Q: What does PBEsol give for Li2YSbTe4 [P2/m]?
A: The volume per atom is 27.5 A^3/atom.

Task: estimate the PBEsol result for CaTiNi₂ [P4/mmm].
Answer: volume per atom 15.9 A^3/atom

Task: estimate the PET-OMat-S (machine-learned potential) result for CaZrN₂ [R3̄m].
Answer: volume per atom 13.4 A^3/atom

Q: What does r2SCAN+rVV10 give for PdIrGe₂ [Pmc2₁]?
A: The volume per atom is 15.7 A^3/atom.

Task: estimate the SOGGA11 result for Hf₂C [P3̄1m].
Answer: volume per atom 16.7 A^3/atom

Experimentally, unstrained CaMg2Sb2 (P-3m1) has a volume of 28.51 Å³/atom (diffraction).
Q: What does PET-OMat-S (machine-learned potential) give for CaMg2Sb2 [P-3m1] (+2% biaxial strain in the (0001) plane)?
A: The volume per atom is 29.7 A^3/atom.

Q: What does r²SCAN give for Mg3VO4 [P2/c] (-2.4% biaxial strain in the (100) plane)?
A: The volume per atom is 9.1 A^3/atom.

Task: estimate the HSE06 result for Li₂Cu [I4/mmm].
Answer: volume per atom 15.2 A^3/atom

Task: estimate the LDA result for BaBi₂S₃O₃ [Cm].
Answer: volume per atom 20.8 A^3/atom

Task: estimate the r²SCAN result for Sn2SiGe3 [Cm].
Answer: volume per atom 26.1 A^3/atom

As measured, Mg3BN3 (P63/mmc) has a volume of 12.46 Å³/atom (diffraction).
Task: estimate the rSCAN result for Mg3BN3 [P4/mmm] (started as Pmmm).
Answer: volume per atom 10.6 A^3/atom

Q: What does LDA give for InAlBAs3 [P3m1]?
A: The volume per atom is 20.9 A^3/atom.

In the lab, CdS (F-43m) shows a volume of 24.81 Å³/atom (diffraction).
Task: estimate the HSE06 result for cadmium monosulfide [R3m].
Answer: volume per atom 25.5 A^3/atom

Q: What does r²SCAN give for MgS₂ [Pa3̄]?
A: The volume per atom is 18.9 A^3/atom.

Task: estimate the PET-OMat-S (machine-learned potential) result for Cd₄SSe₃ [Pm] (biaxial ε∥ = -1.6%, (001) plane).
Answer: volume per atom 28.5 A^3/atom

Task: estimate the PBEsol result for Ti3MoNi2 [P4/mmm].
Answer: volume per atom 13.9 A^3/atom